Calculated properties

PBEsol predicts that Pb substituting for Sn (8-fold site) in Co3Sn2Se2 (space group R-3m) (1 in 8) has an a of 5.368 angstrom, a unit-cell parameter c of 13.61 angstrom, a doped-site bond distance d_avg, averaged over the 8 nearest neighbours of 2.790 angstrom and an atomic volume change ΔΩ/Ω0 of 0.998 %.
r²SCAN+rVV10 predicts that a neutral niobium-on-cobalt antisite defect (Nb_Co) (next to 6 Co, 2 Nb, 2 Ni and 2 Ta) in Co5NbNiTa (space group P4/mmm, #123) (cell size N_atoms = 32) (remark: doubtful: the cells may be in different spin or electronic states, so their differences needn't come from the stated change) has a N(E) within ~0.4 eV of EF of 0.625 states/eV per atom and a net magnetic moment of the simulation cell (spin only) of 9.851 μB.
AM05 predicts that the (001) surface plane of Au2Cu (space group I4/mmm, #139) (11.0 Å thick film) has a work function φ of 4.92 eV.
HSEsol predicts that Rh2Cu (space group P-3m1) has a N(E) within ~0.4 eV of EF of 0.752 states/eV per atom.
LDA gives the (010) surface plane of As2Ga5P3 (space group Imm2, #44) (9.8 Å thick film) an ionisation energy of 5.33 eV.
vdW-DF2 predicts that S7SeSn2Zr2 (space group Pm, #6) (remark: doubtful: it includes the strain energy of another functional's geometry) has a formation energy of -0.95 eV/atom.
r²SCAN gives a (110) film of Ag3Cu (about 8 Å thick ({100} on the underlying cubic axes), with Au for the outermost Ag) (remark: doubtful) a N(E) within ~0.2 eV of EF of 0.332 states/eV per atom.
PBEsol predicts that Ba2S6SnTe (space group Pmn21, #31) has a strong-absorption onset (α = 10 μm⁻¹) of 1.537 eV, a reflectance at 589 nm of 36.65 %, an index of refraction at 589 nm of 3.858, an optical constant k at λ = 589 nm of 0.871, an index of refraction at 193 nm of 1.580 and an optical constant k at λ = 193 nm of 2.093.
PBEsol+SOC gives the (0001) surface of hcp Co (space group P63/mmc) (6.0 Å film) a work function φ of 5.14 eV. Experimentally, it has a work function of 5.1 eV (hcp, (0001) face, 300 K, photoemission).
r²SCAN predicts that Ga substituting for Ge (site 4 of 6) in Ge3C4 (space group Cm) (1 in 18) (remark: doubtful: two programs disagree under PBEsol) has an a of 14.56 angstrom and a mean nearest-neighbor distance dNN of the dopant site of 2.162 angstrom.
r²SCAN predicts that MgTe2Zn (space group Fdd2, #43) has a volume per atom of 31.1 Å3/atom.
r²SCAN gives the (010) surface plane of AsBi3Se2 (space group C2/c, #15) (20.7 Å thick film) a ⟨dNN⟩ of 2.875 angstrom, a geometric slab thickness excluding atomic radii of 19.13 angstrom and a shortest nearest-neighbor distance of 2.749 angstrom.
HSE06 gives a neutral yttrium monovacancy (V_Y) (site 3 of 3) in Se5SiY5 (space group P-1, #2) (33-atom supercell, referenced to the pure elements) (remark: doubtful: it includes the strain energy of another functional's geometry) a defect formation enthalpy ΔHf of 4.03 eV.
PBEsol+D3(BJ) gives the (11-20) surface plane of S2SeZn3 (space group P3m1, #156) (7.7 Å thick film) an ionisation energy of 5.94 eV.
PET-OMat-S (machine-learned potential) predicts that TiTa4Mn5 (space group P4/mmm) has a bulk modulus B0 of 214 GPa.
HSE06 predicts that ZnGaNO (space group Pmc21) has a volume per atom of 11.7 Å3/atom.